Simulation summary

## InBN$_{2}$ (P3m1)
PET-OMat-S (machine-learned potential) results
atomic volume: 10.7 Å³/atom

## TiCr$_{2}$NbO$_{8}$ (Cmmm)
PBEsol results
atomic volume: 10.2 Å³/atom

## NbReS$_{2}$Se$_{2}$ (R3m)
PBE+D3(BJ) results
density of states N(E) averaged over approximately E$_{F}$ ± 0.2 eV: 0.666 states/eV per atom

## YScTa$_{2}$O$_{8}$ (P2), ε_[010] = -1%, uniaxial
PBEsol results
d$_{max}$ from Ta to its first coordination shell: 2.179 Å
avg. transverse strain ε$_{T}$: 0.191 %

## CuSbF$_{2}$Cl$_{2}$ (P4mm)
LDA results
atomic volume: 16.7 Å³/atom

## Nb$_{2}$WMo$_{2}$ (I4/mmm)
revPBE results
density of states N(E) averaged over approximately E$_{F}$ ± 0.2 eV: 0.540 states/eV per atom

## Ag$_{2}$Cu$_{7}$Sn$_{3}$ (P3m1)
MACE-MPA-0 (machine-learned potential) results
remark: without LO-TO splitting
highest Γ-point phonon frequency: 177 cm^-1

## Cu$_{2}$Sb (P4/nmm), +1.5% isotropic strain within the (001) plane
r2SCAN results
atomic volume: 16.4 Å³/atom
lab value: unstrained Cu2Sb (P4/nmm): volume 16.28 Å³/atom (diffraction)

## antifluorite Li$_{2}$Te (Fm$\bar{3}$m), at 1 gigapascals
PW91 results
average electron effective mass: 0.35 m0

## Hf$_{3}$O$_{8}$ (Cmmm)
r2SCAN results
remark: doubtful
density of states N(E) averaged over approximately E$_{F}$ ± 0.4 eV: 1.110 states/eV per atom

## SnPbSeTe (P2$_{1}$/m), -2.4% isotropic strain within the (100) plane
PET-OMAD-S (machine-learned potential) results
energy relative to the unstrained structure: 9.473 meV atom⁻¹
mean in-plane stress σ$_{∥}$ (positive = tensile): -2.216 GPa

## Cs2TiPCl (P-6m2, #187)
HSE06 results
theoretical E$_{g}$: 0.00 eV

## NiIn4AuSn4 (C2)
PBE results
remark: doubtful
density of states N(E) averaged over approximately E$_{F}$ ± 0.2 eV: 0.302 states/eV per atom

## VHf$_{2}$NbO$_{8}$ (I$\bar{4}$), cell parameters taken from AlHf$_{2}$NbO$_{8}$
AM05 results
magnetic moment: 0.17 Bohr magnetons per atom

## Ta$_{4}$NBr (P4mm)
vdW-DF-cx results
atomic volume: 16.6 Å³/atom

## Y$_{2}$ScInN$_{4}$ (R3m)
PBE results
formation energy per atom: -1.23 eV/atom

## WMoS$_{4}$, 2D sheet, isotropic in-plane strain of -2%
GFN1-xTB (tight binding) results
remark: without LO-TO splitting
highest Γ-point phonon frequency: 445 cm^-1

## Ca2AlTaO6 (P4/mmm)
PBEsol results
C33: 323.9 GPa
C44: 84.46 GPa
Poisson's ratio (Voigt–Reuss–Hill average): 0.259
polycrystalline longitudinal sound velocity: 7.767 km s⁻¹
speed of sound (shear waves, polycrystal): 4.431 km s⁻¹
Debye temperature (elastic): 648.6 K

## CuP$_{2}$BiSe$_{6}$ (P$\bar{3}$1c), ε_[11$\bar{2}$0] = -1.5%, uniaxial
PBE+D3(BJ) results
theoretical E$_{g}$: 0.58 eV
lab value: unstrained CuP2BiSe6 (P-31c): band gap 1.2 eV (powder, 295 K, diffuse reflectance)

## TiSi$_{2}$O$_{6}$ (C2), -0.5% isotropic strain within the (100) plane
PBEsol results
atomic volume: 14.6 Å³/atom

## CrMoN2 (P-3m1)
SevenNet-l3i5 (machine-learned potential) results
remark: without LO-TO splitting
highest Γ-point phonon frequency: 641 cm^-1

## Li$_{2}$VNbO$_{6}$ (R$\bar{3}$)
PBE results
bulk modulus: 143 GPa

## Sr$_{2}$HfSnO$_{6}$ (I4/m), -1% isotropic strain within the (001) plane
PBEsol results
atomic volume: 13.2 Å³/atom

## CuInO$_{2}$ (Cmc2$_{1}$), at 2.5 gigapascals
revTPSS results
theoretical E$_{g}$: 0.00 eV

## ScInO3 (P63/mmc)
LDA results
m$_{h}$* (harmonic average over directions): 1.373 m0

## EuPd2Ge (Pnma)
PBE+U results
largest atomic spin magnetic moment: 6.720 μ_B

## Ga5P2Bi3 (Imm2), -4.5% biaxial strain in the (100) plane
r2SCAN results
theoretical E$_{g}$: 0.00 eV

## Mo$_{3}$Fe$_{3}$Sn$_{2}$ (Amm2)
PBEsol results
magnetic moment: 0.87 Bohr magnetons per atom

## KBiTe$_{2}$ (R$\bar{3}$m), +0.8% isotropic strain within the (0001) plane
PBE results
remark: doubtful
total (electronic + ionic) dielectric constant: 35.6

## cubic CaTiO$_{3}$, at 1.5 gigapascals
LAK results
average electron effective mass: 0.62 m0

## Al$_{4}$Zr$_{2}$C$_{5}$ (R$\bar{3}$m), +0.75% isotropic strain within the (0001) plane
TPSS results
theoretical E$_{g}$: 0.00 eV

## fluorite-type CoSi2 (Fm-3m), -4.5% biaxial strain in the (001) plane
WC results
density of states N(E) averaged over approximately E$_{F}$ ± 0.2 eV: 0.348 states/eV per atom
average Fermi velocity: 6.975 10⁵ m/s